DFT results

Q: What does PW91 give for Ta (Fm-3m)?
A: The volume is 18.8 Å³/atom.
Measurements on Ta (P-421m) find a volume of 18.34 Å³/atom (diffraction).

Task: estimate the SevenNet-0 (machine-learned potential) result for trigonal PbGe7 (No. 156) (+2% uniaxial strain along [0001]).
Answer: volume 26.4 Å³/atom

Task: estimate the MACE-MPA-0 (machine-learned potential) result for LaGdO2S (P3m1) (+1.5% uniaxial strain along [11-20]).
Answer: volume 18.7 Å³/atom

Task: estimate the PBE+U result for Li4V3Co3O12 (F222).
Answer: volume 9.6 Å³/atom